ZnMgO2 (Pmn21), +1% axial strain in the [010] direction by rigid-ion Morse (force field) → volume 12 Å³/atom
FeLiNa2F6 (P21/c) by PBE+U → volume 12 Å³/atom
Hf2CN (R-3m), +1% biaxial strain in the (11-20) plane by DFT (r2SCAN) → density of states within about 0.2 eV of the Fermi level 0.216 states/eV per atom, mean Fermi velocity 9.319 10⁵ m/s, energy relative to the unstrained cell 4.253 meV/atom, mean in-plane stress, positive in tension 5.758 GPa
TiTaO4 (P-4m2) by rSCAN → density of states within about 0.2 eV of the Fermi level 0.452 states/eV per atom, spin polarisation near the Fermi level 80.63 %, largest spin moment on one atom 0.756 μB
zirconium titanate (P-4m2), pressure: 4 GPa by DFT-PBE (remark: doubtful) → hole mass (harmonic mean over directions) 1.175 m_e
Fe4Ru (Fmmm) by DFT-PBEsol → lattice constant a 2.817 Å, lattice constant b 4.138 Å, lattice constant c 20.08 Å, density 9.208 g/cm³, mean distance to the nearest neighbour 2.416 Å, shortest distance from Fe to its first shell of neighbours 2.395 Å
strontium zirconate (Cmcm), -2.25% (001) biaxial strain by CHGNet 0.3.0 (machine-learned potential) → volume 14 Å³/atom; vs observed: unstrained SrZrO3 (Pnma): volume 13.79 Å³/atom (diffraction)
ZrWN2 (Pmma) by DFT-PBE → density of states within about 0.2 eV of the Fermi level 0.305 states/eV per atom
Au3Pt4 (R3m), +1% axial strain in the [0001] direction by DFT (LDA) (remark: doubtful) → energy relative to the unstrained cell 0.732 meV/atom
gallium selenide, sheet by DFT (r2SCAN) → calculated band gap 2.5 eV
CSi3O8 (P3m1) by SevenNet-0 (machine-learned potential) (remark: without LO-TO splitting) → top optical phonon 1326 cm-1
WGeSi (Cmcm), -1.6% axial strain in the [100] direction by PET-OMAD-S (machine-learned potential) → energy relative to the unstrained cell 4.655 meV/atom, uniaxial stress, positive in tension -6.684 GPa
Hf5GaSn3 (P63/mcm), -0.5% uniaxial strain along [1-100] by DFT-PBEsol → mean transverse strain 0.120 %
TiNaSSe (Pmm2), +2% (001) biaxial strain by DFT (LDA) → lattice constant a 3.953 Å, lattice constant b 3.999 Å, lattice constant c 6.347 Å, density 3.010 g/cm³, mean distance to the nearest neighbour 2.434 Å, shortest distance from Na to its first shell of neighbours 2.684 Å
GeHf2O6 (C222), -2% (100) biaxial strain by CHGNet 0.3.0 (machine-learned potential) → volume 22 Å³/atom
SnSi4Ge5 (Cm), +3% uniaxial strain along [001] by DFT-PBE → longest distance from Si to its first shell of neighbours 2.490 Å, mean transverse strain -0.410 %
rutile iron(II) fluoride, (001)-plane biaxial strain: +2%, cell clamped out of plane by DFT (r2SCAN) → net moment 0.0 μB/atom; vs observed: FeF2 (amorphous): saturation moment per atom 1.3 μB (film, approximate; saturated at high field, below 21 K, magnetization)
calcite-type gallium borate, +1.5% (0001) biaxial strain by DFT-PBE → volume 9 Å³/atom; vs observed: unstrained GaBO3 (R-3c): volume 8.53 Å³/atom (100 K, diffraction)
Al4TeSe2S (P3m1), +1.5% biaxial strain in the (0001) plane by CHGNet 0.3.0+D3(BJ) (machine-learned potential) → volume 24 Å³/atom
Pd4SiGe (P-6m2) by DFT-PBEsol → density of states within about 0.2 eV of the Fermi level 0.480 states/eV per atom
Ge3Si3N8 (Pm), (100)-plane biaxial strain: +2.4%, cell clamped out of plane by HSE06@PBE → calculated band gap 3.8 eV
B1 zinc oxide by PBE+D3(BJ) → density 6.829 g/cm³, lattice constant a 4.294 Å; vs observed: density 6.91 g/cm³ (rock salt), a = 4.28 Å (rock-salt (NaCl), metastable, retained after pressure release, energy-dispersive X-ray diffraction)
ScYAl2O6 (R32) by RPBE (remark: doubtful: it includes the strain energy of another functional's geometry) → energy of formation -3.0 eV/atom
SnKP (P63mc) by DFT-PBEsol → lowest optical phonon at the zone centre (negative if imaginary) 40.99 cm⁻¹